HSE06 hybrid DFT gives cubic Pb₂FeTaO₆ [Fm3̄m, No. 225] (spins alternating (111) planes) a total magnetic moment per atom of 0.00 Bohr magnetons per atom.

DFT (PBEsol) predicts that cubic TiSiO₄ [F4̄3m, No. 216] has a lowest ω_opt(Γ) (< 0 if imaginary) of 17.26 cm-1 and a mean electronic dielectric constant ε_∞ of 2.597.

DFT-LDA predicts that rock-salt CaS (at 0.5 GPa) has a computed lowest direct bandgap of 2.968 eV. Experimentally, CaS (Fm-3m) at ambient pressure has a smallest direct gap of 5.34 eV.

PBE+D3(BJ) gives trigonal NbMoSe₃S [P3m1, No. 156] (+3% biaxial strain in the (0001) plane, other dimensions held) a density of states at the Fermi level of 0.538 states/eV per atom, a strain-induced change in total energy of 23.73 meV per atom and a half-trace of the in-plane stress tensor (compression negative) of 6.008 GPa.

GFN1-xTB (tight binding) predicts that anatase TiO2 [I41/amd] (+1% biaxial strain in the (001) plane) has a mean atomic volume of 10.2 A^3/atom. Measurements on unstrained TiO2 (I41/amd) find a volume of 11.36 Å³/atom (diffraction).

DFT (PBEsol) gives Al6PAs2Sb3 [P3m1] a mean atomic volume of 25.5 A^3/atom.

DFT (PBEsol) gives rhombohedral HfNbC₂ [R3̄m, No. 166] a mean atomic volume of 11.6 A^3/atom.

DFT (PBE) predicts that cubic Ni₃Ge₂Si₃As₆ [I4̄3m, No. 217] has a mean atomic volume of 18.2 A^3/atom.

DFT (PBE) predicts that hexagonal Co₂Cu₂InAl [P6̄m2, No. 187] has a density of states at the Fermi level of 0.525 states/eV per atom, a degree of spin polarisation around E_F of -18.37 % and a largest atomic spin magnetic moment of 1.061 Bohr magnetons.

EAM (force field) gives trigonal WTaAl₁₀ [P312, No. 149] a lowest ω_opt(Γ) (< 0 if imaginary) of 36.00 cm-1.

PET-MAD-S 1.6 (machine-learned potential) predicts that trigonal CdSiMoO₆ [P312, No. 149] (remark: without LO-TO splitting) has a highest optical phonon frequency at Γ of 799 cm-1.

PET-OMat-S (machine-learned potential) predicts that beta-NiAl (-1.6% biaxial strain in the (111) plane) has a mean atomic volume of 11.7 A^3/atom. Experimentally, unstrained NiAl (Pm-3m) has a volume of 11.96 Å³/atom (diffraction).

r2SCAN meta-GGA gives PtNi2 [P-3m1] a mean density of states in a window of roughly ±0.2 eV centred on E_F of 1.167 states/eV per atom, an average band velocity magnitude at E_F of 3.353 10⁵ m/s, a degree of spin polarisation around E_F of -71.64 % and a largest atomic spin magnetic moment of 0.858 Bohr magnetons.

DFT (PBE) predicts that AlB2-type TaB₂ (-0.75% biaxial strain in the (0001) plane) has a mean density of states in a window of roughly ±0.2 eV centred on E_F of 0.338 states/eV per atom, an average band velocity magnitude at E_F of 8.695 10⁵ m/s, a strain-induced change in total energy of 2.075 meV per atom and a half-trace of the in-plane stress tensor (compression negative) of -4.392 GPa.

DFT (PBEsol) predicts that rhombohedral Mn₂FeTe₃ [R3̄c, No. 167] (+3% biaxial strain in the (0001) plane, other dimensions held) has a computed E_g of 0.00 eV.

PBE+D3(BJ) gives H2Sb2TiO6 [P-3m1] a ΔH_f of -1.21 eV atom⁻¹.